First-principles data

Formula  Symmetry  Functional  Result  experimental value
Ca4In2N  Cmmm, No. 65  r²SCAN  net magnetic moment μ 0.00 μ_B/atom  -
Li15Mg6Cu15Sb4  R-3m, No. 166  PBEsol  formation enthalpy -0.31 eV per atom  -
BaCu2O2  I41/amd, No. 141  r²SCAN  4ph scattering rate Γ_4ph normalised by the total rate for heat-carrying modes at room temperature (BTE with r2SCAN force constants) 15 %  -
Ni2NbBO6  Pnma, No. 62  r²SCAN  average volume per atom 9.7 Å³/atom  volume 9.73 Å³/atom (diffraction)
Pd4AuTl3Se2  I4/mmm, No. 139  r²SCAN  ρ(300 K) 123.4 μΩ-cm  -
CdI2  P42/nmc, No. 137  optB86b-vdW  ρ 4.99 g/cc; energy relative to competing phases 21 meV/atom  CdI2 (α (C6), P-3m1): density 5.67 g/cm³
NbRuPt4Si  P4/mmm  r²SCAN  net magnetic moment μ 0.08 μ_B/atom  -
RbNaHfO3  Cmcm, No. 63  derived from HSE06 and from the Bethe-Salpeter equation (on r2SCAN's bands)  spectral position EX of the lowest singlet exciton based on the HSE06 minimum direct gap and the exciton binding energy 4.65 eV  -